Crystal & Symmetry & Case & Theory & Remark & Result & lab value \\
\hline
KH2PO3S & Cm & -0.5% biaxial strain in the (010) plane & PBEsol & - & hole effective mass m$_{h}$* harmonically averaged over directions 6.721 m_e; strain-induced change in total energy 0.204 meV/atom; average in-plane stress (σ$_{xx}$ + σ$_{yy}$)/2 (tensile > 0) -0.211 GPa & - \\
hexagonal ScTaN$_{2}$ & P6$_{3}$/mmc, no. 194 & under +0.75% shear between [11$\bar{2}$0] and [0001] & PBE & - & N(E) within ~0.2 eV of E$_{F}$ 0.016 states/eV per atom; strain-induced change in total energy 0.380 meV/atom; shear component of the stress tensor 1.440 GPa & - \\
orthorhombic ZrTa$_{7}$Si$_{8}$ & Pmmm, no. 47 & - & MACE-MPA-0 (machine-learned potential) & - & minimum optical phonon frequency ω$_{min}$ at the Γ point (imaginary modes negative) -76.97 cm^-1 & - \\
monoclinic Pb$_{2}$P$_{2}$O$_{7}$ & P2$_{1}$/c, no. 14 & under biaxial strain of +4.5% in the (001) plane & MACE-MPA-0 (machine-learned potential) & - & strain-induced change in total energy 9.437 meV/atom; average in-plane stress (σ$_{xx}$ + σ$_{yy}$)/2 (tensile > 0) 1.732 GPa & - \\
cubic Cs$_{3}$Sb & - & ε_[110] = -3%, uniaxial & r2SCAN & - & strain-induced change in total energy 1.568 meV/atom; uniaxial tensile stress (negative in compression) -0.325 GPa & - \\
hexagonal AlBNP & P$\bar{6}$m2, no. 187 & under +3% shear between [1$\bar{1}$00] and [11$\bar{2}$0] & PBE+D3(BJ) & doubtful & average ε$_{∞}$ 11.29 & - \\
orthorhombic Bi$_{2}$Mn$_{2}$Ga$_{2}$O$_{9}$ & Pbam, no. 55 & - & r2SCAN & - & largest on-site spin moment 3.700 Bohr magnetons & - \\
cubic Ge$_{3}$N$_{4}$ & I$\bar{4}$3d, no. 220 & - & PW91 & doubtful: it includes the strain energy of another functional's geometry & formation energy per atom 0.1 eV/atom & Ge3N4 (phase not stated): formation enthalpy = -15.1 kcal/mol (298 K) \\
ordered Ba$_{0.5}$Sr$_{0.5}$HfO$_3$ & P4/mmm & -1% uniaxial strain along [110] & r2SCAN & - & m$_{e}$* 0.48 m_e & - \\
tetragonal SrAl$_{2}$ZrO$_{6}$ & I$\bar{4}$2m, no. 121 & 5 GPa & mBJ & - & m$_{e}$* 1.35 m_e & - \\
orthorhombic PbGe$_{2}$Se$_{3}$ & Immm, no. 71 & - & r2SCANh & - & calculated band gap 0.5 eV & - \\
LiPbP & P42/mmc & - & PBEsol & without LO-TO splitting & highest Γ-point phonon frequency 591 cm^-1 & - \\
4H-SiC & P63mc & at 3 GPa & GFN1-xTB (tight binding) & - & calculated smallest direct gap 3.123 eV & SiC (3C, F-43m) at ambient pressure: smallest direct gap = 6.0 eV (298 K) \\
monoclinic GeSi$_{11}$ & C2, no. 5 & under +0.75% shear between [100] and [010] & GFN1-xTB (tight binding) & - & hole effective mass m$_{h}$* harmonically averaged over directions 0.295 m_e; strain-induced change in total energy 0.218 meV/atom; shear component of the stress tensor 0.422 GPa & - \\
TiTe2 & - & sheet & RPBE & - & vacuum work function 4.7 eV & - \\
rock-salt LuN & - & - & LAK & - & average volume per atom 14 Å³ per atom & volume = 13.53 Å³/atom (diffraction) \\
tetragonal Pb$_{2}$TiNbO$_{6}$ & P4/mmm, no. 123 & - & PBE & - & average volume per atom 13 Å³ per atom & - \\
TiMo3 & R-3m & - & PET-OMAD-S (machine-learned potential) & - & minimum optical phonon frequency ω$_{min}$ at the Γ point (imaginary modes negative) 184.9 cm^-1 & - \\
SnPbSi2Ge4 & I-4 & -2% biaxial strain in the (001) plane & r2SCAN & - & unit-cell edge length a 5.766 Å; lattice parameter c 11.82 Å; crystallographic density D$_{x}$ 5.683 g/cm³; average nearest-neighbor distance ⟨d$_{NN}$⟩ 2.458 Å; min. Si–1NN distance 2.392 Å; longest Si bond length in the first coordination shell 2.399 Å & - \\
orthorhombic SnO & Pmn2$_{1}$, no. 31 & ε_[001] = -0.5%, uniaxial & PBE+D3(BJ) & without LO-TO splitting & highest Γ-point phonon frequency 461 cm^-1 & - \\
Ge$_{2}$PbC$_{3}$ & - & ultrathin sheet, ε$_{biax}$ = +4.8% in plane & PBE & doubtful & vacuum work function 4.0 eV & - \\
monoclinic HfZr$_{3}$S$_{2}$Se$_{6}$ & Pm, no. 6 & ε_[010] = -3%, uniaxial & PBE+D3(BJ) & - & longest Hf bond length in the first coordination shell 2.674 Å; average lateral strain 0.478 % & - \\
tetragonal LaLuAl$_{2}$O$_{6}$ & I$\bar{4}$2m, no. 121 & ε_[110] = +2%, uniaxial & PBEsol & - & m$_{e}$* 0.74 m_e & - \\
rhombohedral InAuSb$_{2}$ & R3m, no. 160 & - & PET-OMat-S (machine-learned potential) & - & Hill-averaged shear modulus G$_{H}$ 6.72 GPa; Hill Young's modulus E$_{H}$ 19.17 GPa; second-order elastic constant C$_{11}$ 60.45 GPa; second-order elastic constant C$_{12}$ 37.78 GPa; second-order elastic constant C$_{13}$ 35.97 GPa; second-order elastic constant C$_{33}$ 52.12 GPa & - \\